FeMo5Co (Amm2) by EAM (force field) => cell volume per atom 14.6 Å³ per atom
InAl4P2Sb3 (Cm) by PET-MAD-S 1.6+D3(BJ) (machine-learned potential) => cell volume per atom 25.9 Å³ per atom
La2YSb2 (P4/mbm) by GGA-PBEsol => cell volume per atom 30.3 Å³ per atom
KMg3CdP3 (Pmm2) by LDA => cell volume per atom 22.3 Å³ per atom
ScMoC2 (P63/mmc) by r²SCAN => cell volume per atom 11.1 Å³ per atom
Pt3B2 (R-3c) by PET-OMAD-S (machine-learned potential) => cell volume per atom 12.1 Å³ per atom
Na2ThF6 (P-31m) by r²SCAN => cell volume per atom 15.5 Å³ per atom
CaLa2Ag6 (P6/mmm) by GGA-PBEsol => cell volume per atom 23.1 Å³ per atom
Sr3SnTe4 (Pmm2) by HSE => cell volume per atom 36.6 Å³ per atom
AgHgSCl (Pmma) by HSE => cell volume per atom 26.8 Å³ per atom
AgAlS2O8 (C2/m) by HSE => cell volume per atom 12.9 Å³ per atom
Nb2C (P-3m1) by optB86b-vdW => cell volume per atom 14.1 Å³ per atom
MgGeSbAs (I212121) by LDA => cell volume per atom 26.8 Å³ per atom
Ru2GeSi (Fm-3m) by r²SCAN => cell volume per atom 13.0 Å³ per atom
RuPt4NiSi4 (Pm) by PET-OMat-S (machine-learned potential) => cell volume per atom 14.5 Å³ per atom
TaFeGa5 (P4/mmm) by r²SCAN => cell volume per atom 15.1 Å³ per atom
Sr2ZrMnO6 (Fm-3m) by MACE-MPA-0 (machine-learned potential) (remark: not the ground state) => cell volume per atom 12.9 Å³ per atom
In2Te3 (P-3m1) by rev-vdW-DF2 => cell volume per atom 31.5 Å³ per atom; vs lab value: In2Te3 (F-43m): volume = 35.18 Å³/atom (diffraction)
ScRhPtZn (F-43m) by PET-MAD-S 1.6 (machine-learned potential) => cell volume per atom 15.2 Å³ per atom
La2FeCo3As2N2 (Cm) by MACE-MPA-0 (machine-learned potential) => cell volume per atom 14.2 Å³ per atom
TiRh2Sn (Immm) by HSE12 => cell volume per atom 15.2 Å³ per atom
geikielite (MgTiO3) (R-3) by GGA-PBEsol => cell volume per atom 10.2 Å³ per atom; vs lab value: volume = 10.26 Å³/atom (diffraction)
Lu2O2Se (P63/mmc) by r2SCAN+D3(BJ) => cell volume per atom 16.0 Å³ per atom
Sc3Zn2Ga (P-3m1) by GGA-PBEsol => cell volume per atom 18.0 Å³ per atom
Ga8NAs7 (R3) by r²SCAN => cell volume per atom 19.6 Å³ per atom
In2Ga2N3As (R3m) by GGA-PBEsol => cell volume per atom 16.0 Å³ per atom
W4MoS7Se3 (Cm) by PET-OMat-S+D3(BJ) (machine-learned potential) => cell volume per atom 18.4 Å³ per atom
Ba4N2ClI (C2/m) by SevenNet-0 (machine-learned potential) => cell volume per atom 30.5 Å³ per atom
TaNb3Pd8 (Immm) by PET-OMAD-S (machine-learned potential) => cell volume per atom 15.5 Å³ per atom
TaV4Ni (Cmmm) by r²SCAN => cell volume per atom 13.6 Å³ per atom
BaPbHfZrO6 (F-43m) by HSE => cell volume per atom 14.4 Å³ per atom
CsGaO2 (C2/m) by r²SCAN => cell volume per atom 14.8 Å³ per atom